| formula | symmetry | method | result | experiment |
|---|---|---|---|---|
| C₁₄H₆N₄O₇ | P2₁ | r2SCAN+rVV10 shifted to the HSE06 gap | refractive index at 589 nm (at 35° from a) 1.79; refractive index at 589 nm (along b) 2.04; refractive index at 589 nm (at 44° from c) 2.26 | - |
| TlCdAlF₆ | Imma | r2SCAN shifted to the HSE06 gap | refractive index at 589 nm (along a) 1.61; refractive index at 589 nm (along b) 1.60; refractive index at 589 nm (along c) 1.61 | - |
| Sr2FeAs2O6 | C2/m | r2SCAN+U shifted to the HSE06 gap | refractive index at 589 nm (at 18° from c) 1.98; refractive index at 589 nm (along b) 2.12; refractive index at 589 nm (at 38° from a) 2.12 | - |
| C₁₀H₁₈N₈NiO₂ | P1̄ | r2SCAN+rVV10 shifted to the HSE06 gap | refractive index at 589 nm (at 28° from c) 1.58; refractive index at 589 nm (at 19° from b) 1.92; refractive index at 589 nm (at 40° from a) 2.11 | - |
| molybdenum(IV) telluride | P6̄m2 | r2SCAN+rVV10 shifted to the HSE06 gap | refractive index at 589 nm (across c) 5.55; refractive index at 589 nm (along c) 3.52 | MoTe2 (2H, P63/mmc): refractive index 4.9 (single crystal, in the basal plane, 77 K, long-wavelength limit, n-type), refractive index 3.3 (at 1550 nm, along c, spectroscopic ellipsometry) |
| MgNb3O8 | Cm | r2SCAN shifted to the HSE06 gap | refractive index at 589 nm (at 3° from b) 1.02; refractive index at 589 nm (at 8° from a) 1.07; refractive index at 589 nm (nearly perpendicular to the ab plane) 2.14 | - |
| CaLuO(BO₃) | Pnma | r2SCAN shifted to the HSE06 gap | refractive index at 589 nm (along a) 1.78; refractive index at 589 nm (along b) 1.76; refractive index at 589 nm (along c) 1.79 | - |
| C₆H₅N₃ | P2₁/m | r2SCAN+rVV10 shifted to the HSE06 gap | refractive index at 589 nm (at 27° from a) 1.52; refractive index at 589 nm (along b) 1.83; refractive index at 589 nm (at 32° from c) 2.42 | - |
| CsGdSeS | P6̄m2 | r2SCAN+rVV10 shifted to the HSE06 gap | refractive index at 589 nm (across c) 2.42; refractive index at 589 nm (along c) 2.33 | - |
| Ra₄CaS₅ | R3̄m | r2SCAN+rVV10 shifted to the HSE06 gap | refractive index at 589 nm (across c) 2.19; refractive index at 589 nm (along c) 2.21 | - |
| CsUCl4 | C2/c | r2SCAN+U shifted to the HSE06 gap | refractive index at 589 nm (along c) 0.89; refractive index at 589 nm (perpendicular to the bc plane) 1.77; refractive index at 589 nm (along b) 1.79 | - |
| C14H18N2O4S | P-1 | r2SCAN+rVV10 shifted to the HSE06 gap | refractive index at 589 nm (at 51° from c) 1.66; refractive index at 589 nm (at 34° from b) 1.76; refractive index at 589 nm (at 46° from c) 1.93 | - |
| K₂Sn(SO₄)₂ | R3̄m | r2SCAN shifted to the HSE06 gap | refractive index at 589 nm (across c) 1.79; refractive index at 589 nm (along c) 1.76 | - |
| AgCoScF₆ | P3̄1c | r2SCAN+U shifted to the HSE06 gap | refractive index at 589 nm (across c) 1.56; refractive index at 589 nm (along c) 1.52 | - |
| KBaAsO₄ | Pnma | r2SCAN shifted to the HSE06 gap | refractive index at 589 nm (along a) 1.73; refractive index at 589 nm (along b) 1.71; refractive index at 589 nm (along c) 1.72 | - |
| RuP₃O₉ | C2/c | r2SCAN shifted to the HSE06 gap | refractive index at 589 nm (along b) 1.74; refractive index at 589 nm (at 16° from c) 1.78; refractive index at 589 nm (at 53° from a) 1.79 | - |
| C₁₈H₁₂BrN₅O | P1̄ | r2SCAN+rVV10 shifted to the HSE06 gap | refractive index at 589 nm (at 23° from b) 1.80; refractive index at 589 nm (at 31° from a) 1.87; refractive index at 589 nm (at 19° from c) 1.95 | - |
| NaCoZrSe₃ | P2₁/m | r2SCAN shifted to the HSE06 gap | refractive index at 589 nm (at 28° from a) 2.88; refractive index at 589 nm (along b) 3.30; refractive index at 589 nm (at 46° from c) 3.56 | - |
| AgMg₅O₆ | C2/m | r2SCAN shifted to the HSE06 gap | refractive index at 589 nm (at 33° from a) 1.94; refractive index at 589 nm (along b) 2.33; refractive index at 589 nm (at 56° from c) 3.31 | - |
| Gd₃FeO₆ | Cmc2₁ | r2SCAN+U shifted to the HSE06 gap | refractive index at 589 nm (along a) 2.05; refractive index at 589 nm (along b) 2.05; refractive index at 589 nm (along c) 2.09 | - |
| C₁₀H₁₂CdCl₂CuN₄O₇ | P1̄ | r2SCAN+rVV10 shifted to the HSE06 gap | refractive index at 589 nm (at 34° from a) 1.57; refractive index at 589 nm (at 46° from c) 1.85; refractive index at 589 nm (at 44° from b) 1.89 | - |
| Ag2AuNpO6 | C2/m | r2SCAN shifted to the HSE06 gap | refractive index at 589 nm (nearly perpendicular to the bc plane) 2.84; refractive index at 589 nm (along b) 3.06; refractive index at 589 nm (at 9° from c) 3.09 | - |
| Ag₂Zn(SCN)₄ | C2/c | r2SCAN shifted to the HSE06 gap | refractive index at 589 nm (at 3° from c) 1.79; refractive index at 589 nm (along b) 1.98; refractive index at 589 nm (nearly perpendicular to the bc plane) 2.18 | - |
| Rb₂Ga₂Se₃ | C2/m | r2SCAN+rVV10 shifted to the HSE06 gap | refractive index at 589 nm (along a) 2.52; refractive index at 589 nm (along b) 2.52; refractive index at 589 nm (perpendicular to the ab plane) 2.71 | - |
| YAt₂Br | C2/m | r2SCAN+rVV10 shifted to the HSE06 gap | refractive index at 589 nm (at 46° from c) 2.16; refractive index at 589 nm (along b) 2.19; refractive index at 589 nm (at 27° from a) 2.28 | - |
| BaP3 | C2/m | r2SCAN shifted to the HSE06 gap | refractive index at 589 nm (at 11° from c) 3.30; refractive index at 589 nm (along b) 3.73; refractive index at 589 nm (at 13° from a) 3.79 | - |
| K3NiF6 | I4/m | r2SCAN+U shifted to the HSE06 gap | refractive index at 589 nm (across c) 1.52; refractive index at 589 nm (along c) 1.44 | - |
| CuCoGeS₄ | Imma | r2SCAN shifted to the HSE06 gap | refractive index at 589 nm (along a) 4.24; refractive index at 589 nm (along b) 4.15; refractive index at 589 nm (along c) 4.12 | - |
| La₂SeF₄ | P4₂/mnm | r2SCAN shifted to the HSE06 gap | refractive index at 589 nm (across c) 2.04; refractive index at 589 nm (along c) 2.01 | - |
| CsRbSn₂As₂ | P3m1 | r2SCAN+rVV10 shifted to the HSE06 gap | refractive index at 589 nm (across c) 4.09; refractive index at 589 nm (along c) 3.08 | - |
| Cu₂CdSnSe₂S₂ | Fmm2 | r2SCAN shifted to the HSE06 gap | refractive index at 589 nm (along a) 3.25; refractive index at 589 nm (along b) 3.17; refractive index at 589 nm (along c) 3.49 | - |
| Bi₃B₅O₁₂ | Pnma | r2SCAN shifted to the HSE06 gap with spin–orbit coupling | refractive index at 589 nm (along a) 1.98; refractive index at 589 nm (along b) 2.03; refractive index at 589 nm (along c) 2.07 | - |